trigonal ordered In0.5Ga0.5Sb (11-20) [P3m1, no. 156], t_film = 4.5 Å / DFT (LDA) / surface energy 0.44 J/m2
hexagonal molybdenum mononitride [P63/mmc, no. 194], neutral Mo-site vacancy (VMo) (site 2 of 2), 32 atoms per supercell / AM05 / density of states within about 0.4 eV of the Fermi level 0.410 states/eV per atom
PbCdSnTe3 [P3m1], neutral Sn-on-Te antisite (next to 3 Pb and 3 Sn), 24-atom cell / DFT (r2SCAN) / mean outward shift of the defect site's first shell of neighbours -0.098 Å / largest shift of a host atom 0.118 Å
orthorhombic ordered Ge0.5Si0.5O2 (100) [Cmmm, no. 65], t_film = 15.3 Å / DFT (PBE) / electron affinity 5.41 eV
δ′-dititanium nitride (110) [I41/amd, no. 141], t_film = 4.4 Å / DFT (LDA) / work function 2.94 eV
orthorhombic tin monoxide [Pmn21, no. 31] / r2SCAN+rVV10 / hole mass (harmonic mean over directions) 0.740 m_e
NaCl-type yttrium monosulfide (001), t_film = 16.4 Å / DFT (PBEsol) / calculated band gap 0.00 eV; vs experimental value: bulk YS (Fm-3m): band gap = 0 eV (a metal, no gap)
NbMo [I41/amd], (110) surface, 6.7 Å film / optB88-vdW / work function 4.76 eV
orthorhombic Si5CGe4 (100) [Imm2, no. 44], t_film = 5.6 Å / DFT (PBEsol) / mean distance to the nearest neighbour 2.190 Å / distance between the film's outermost nuclei 4.689 Å / shortest distance between two atoms 1.800 Å
wurtzite aluminum nitride (10-10), t_film = 10.8 Å / MACE-MPA-0 (machine-learned potential) / surface energy 2.01 J/m2
rock-salt lead telluride (001) [Fm-3m, no. 225], t_film = 16.1 Å / DFT (PBEsol) / mean distance to the nearest neighbour 3.114 Å / distance between the film's outermost nuclei 12.88 Å / shortest distance between two atoms 3.050 Å
trigonal ZrNb2C3 [P-3m1, no. 164], O incorporated on the C sublattice (OC) (next to 3 Nb and 3 Zr), O doping level: 16.7% / WC / density of states within about 0.4 eV of the Fermi level 0.345 states/eV per atom
trigonal indium arsenide [P3m1, no. 156], neutral In-site vacancy (VIn), biaxially strained by +2% in the (0001) plane, cell of 36 atoms / hybrid DFT (HSE06) / net spin moment of the cell 3 μB / largest spin moment on one atom 0.248 μB
hexagonal IrMo (11-20) [P-6m2, no. 187], t_film = 6.9 Å / PW91 / work function 4.08 eV
cubic Cu7Co4Si [P-43m, no. 215] / rev-vdW-DF2 (remark: doubtful: it includes the strain energy of another functional's geometry) / energy of mixing from CoSi2 and CoCu2 in the Fm-3m structure -26.06 meV/atom
cubic CuPt7 [Fm-3m, no. 225] / DFT (PBE) / lattice constant a 7.863 Å; vs experimental value: a = 7.789 Å (diffraction)
chalcopyrite Ga0.5Al0.5P, neutral Ga on the Al site (GaAl), 32 atoms per supercell / DFT (PBEsol) / mean outward shift of the defect site's first shell of neighbours -0.004 Å / largest shift of a host atom 0.005 Å
cubic Cd2KCsCl6 [Fm-3m, no. 225] / DFT (PBEsol) (remark: doubtful: the cell and its end members may not have kept one structure) / energy of mixing from CsCdCl3 and KCdCl3 in the Pm-3m structure 0.654 meV/atom
La2BiO2 [I4/mmm], (100) surface, 8.2 Å film / RPBE+D3 / density of states within about 0.2 eV of the Fermi level 0.314 states/eV per atom
trigonal Sn3SeTe2 (10-10) [P-3m1, no. 164], t_film = 7.6 Å / hybrid DFT (HSE06) / calculated band gap 0.81 eV
orthorhombic Zn2MgTe3 [Imm2, no. 44], Al incorporated on the Zn sublattice (AlZn), 1 out of 10 / WC (remark: doubtful: it includes the strain energy of another functional's geometry) / substitution energy 0.90 eV
3C-gallium phosphide (110), t_film = 21.1 Å / hybrid DFT (HSE06) / calculated smallest direct gap 2.381 eV; vs experimental value: bulk GaP (F-43m): smallest direct gap = 2.77 eV (298 K, spectroscopic ellipsometry)
monoclinic MoGeSi (110) [C2/m, no. 12], t_film = 9.0 Å / DFT (PBEsol) / work function 4.93 eV
D022 titanium trialuminide / DFT (LDA) / formation energy -0.42 eV/atom; vs experimental value: formation enthalpy = -146.4 kJ/mol (DO22, 298 K)